First-principles data

LAK run on AlB2-type VB2 in P6/mmm finished: average volume per atom = 7.9 Å³ per atom [lab value: volume = 7.93 Å³/atom (295 K, diffraction)]
LDA run on BaCa2NP in P4/mmm, at a pressure of 1.5 GPa finished: average volume per atom = 22.7 Å³ per atom
r²SCAN run on Ba3Ni2O6 in I4/mmm, -0.8% biaxial strain in the (100) plane finished: average volume per atom = 14.8 Å³ per atom
LDA run on Ir2CoPt in P4mm, spins up-down-up-down finished: density of electronic states g(E) within roughly 0.4 eV on either side of the Fermi level = 1.369 states/eV per atom, largest single-site spin moment (m_max) = 0.011 μB
rev-vdW-DF2 run on PoBiBr in P3m1, +3% uniaxial strain along [11-20], other dimensions held finished: strong-absorption onset (α = 10 μm⁻¹) = 1.544 eV, power reflection coefficient at 589 nm = 48.35 %, optical constant n at 589 nm = 4.880, extinction coefficient k at 589 nm = 1.794, optical constant n at 193 nm = 0.787, extinction coefficient k at 193 nm = 0.764
HSE run on HfC12 in Fm-3m finished: calculated band gap = 0.00 eV
r²SCAN run on ZrWTi3C5 in R3m finished: average volume per atom = 10.8 Å³ per atom
AM05 run on CsRbCdNiF6 in F-43m, spins ferromagnetic finished: total magnetic moment per atom = 0.20 μB per atom
GAM run on YTaGe in P4/nmm finished: formation energy per atom = -0.42 eV atom⁻¹
r²SCAN run on Ti6CuTe2 in P-62m finished: formation energy per atom = -0.42 eV atom⁻¹
HSE run on La2Rh4FeBi3 in P-4m2 (remark: not the ground state) finished: formation energy per atom = -0.69 eV atom⁻¹
MS-PBEl run on Ir3Al in I4/mcm finished: average volume per atom = 13.8 Å³ per atom
MN15-L run on TiV3W8 in P-4m2 (remark: doubtful) finished: total magnetic moment per atom = 0.24 μB per atom
r2SCAN+D3(BJ) run on Hf4TaS9Te in P3m1 finished: calculated band gap = 0.00 eV
rev-vdW-DF2 run on α-nitrogen (N), at a pressure of 2 GPa (remark: doubtful: the pseudopotential, basis or grid may have caused an error) finished: average electron effective mass = 1.38 m0
EV93 run on TiAg in Pm-3m finished: density of electronic states g(E) within roughly 0.2 eV on either side of the Fermi level = 0.860 states/eV per atom, mean Fermi velocity ⟨vF⟩ = 3.088 10⁵ m/s, spin polarisation near the Fermi level = 8.17 %, largest single-site spin moment (m_max) = 0.778 μB